First-principles data

Compound; Symmetry; System; Method; Remark; Result; experimental value
3C-SiC; F-43m; -; GGA-PBE; -; "highest zone-centre mode frequency (LO/TO splitting included) 944 cm⁻¹; LO(Γ) frequency 944 cm⁻¹"; zone-centre LO phonon = 970 cm⁻¹ (β)
zinc phosphorus trisulfide; C2/m; after r2SCAN+rVV10 structural relaxation; B3LYP; it relaxed far from the starting structure; computed Eg^dir 3.92 eV; -
manganese tetraboride; P21/c; -; BEEF-vdW; -; bulk modulus B0 271 GPa; bulk modulus = 254 GPa (monoclinic, Peierls-distorted, synchrotron powder X-ray diffraction in diamond anvil cell)
defect chalcopyrite HgIn2Te4; -; -; AM05; -; "a-axis lattice constant 6.301 Å; c-axis lattice parameter 12.505 Å"; a = 6.18, c = 12.3 Å
Rb(H2SeO3)(HSeO3); P212121; -; optB86b-vdW; -; "a-axis lattice constant 5.915 Å; cell parameter along the b axis 6.178 Å; c-axis lattice parameter 17.782 Å"; a = 5.919, b = 6.252, c = 17.951 Å (diffraction, on the paper's own axes)
tantalum aluminum carbide (Ta4AlC3); P63/mmc; -; PBEsol, Reuss's bound at 300 K, on the crystal relaxed again in that; -; bulk modulus B0 240 GPa; bulk modulus = 261 GPa (high-pressure X-ray diffraction)
skutterudite iridium triantimonide; -; -; OFR2; -; "longitudinal sound velocity 4.65 km/s; transverse sound speed cT 2.68 km/s; TD 303 K"; longitudinal speed of sound = 4675 m/s (skutterudite, 298 K, ultrasonic), transverse speed of sound = 2717 m/s (skutterudite, 298 K, ultrasonic), Debye temperature = 303 K (skutterudite)
strontium peroxide; I4/mmm; -; HSEsol; -; cell volume per atom 13.4 Å^3/atom; volume = 13.76 Å³/atom (diffraction)
spinel cadmium chromium sulfide; -; -; vdW-DF3-opt2; -; net magnetization 0.86 Bohr magnetons per atom; saturation moment per atom = 0.843 μB (spinel)
alpha-bismuth tantalate; -; -; HSE06 hybrid DFT; -; computed band gap 4.53 eV; BiTaO4 (P-1): band gap = 3.06 eV (powder, UV-vis diffuse reflectance)
rutile (titanium dioxide); -; geometry optimized with r2SCAN; DD-r2SCANH; -; computed Eg^dir 3.45 eV; smallest direct gap = 3.2 eV (rutile)
Li3NiCoMnO6; C2; -; DFT-LDA; -; "a-axis lattice constant 4.853 Å; cell parameter along the b axis 8.447 Å; c-axis lattice parameter 4.884 Å; beta 109.43 deg"; -